| Compound | Symmetry | Case | measured | Method | Result |
|---|---|---|---|---|---|
| Mg$_{4}$Hg$_{3}$ZnSi$_{8}$P$_{16}$ | I$\bar{4}$, #82 | - | - | r2SCANh | bandgap calculated with spin–orbit coupling (SOC) 2.15 eV; D$_{calc}$ 3.74 g/cc; E$_{hull}$ (compound itself excluded from the hull) 6 meV atom⁻¹ |
| ordered Mg$_{0.8}$Cd$_{0.2}$Te | P3m1, #156 | germanium on the tellurium site | - | the study of a defect (r2SCAN+rVV10, against HSE06's band edges) | ΔE$_{f}$ of the defect at midgap under optimal growth conditions for its formation 2.20 eV |
| Tl$_{2}$CdGeSe$_{4}$ | I$\bar{4}$2m, #121 | - | band gap = 1.71 eV (tetragonal), band gap = 1.52 eV (polycrystal, 300 K, optical absorption) | HSE06 | calculated direct band gap 1.12 eV; bandgap calculated with spin–orbit coupling (SOC) 0.90 eV |
| Ag$_{2}$AlBS$_{4}$ | I$\bar{4}$, #82 | - | - | HSE06 | calculated energy band gap 3.21 eV |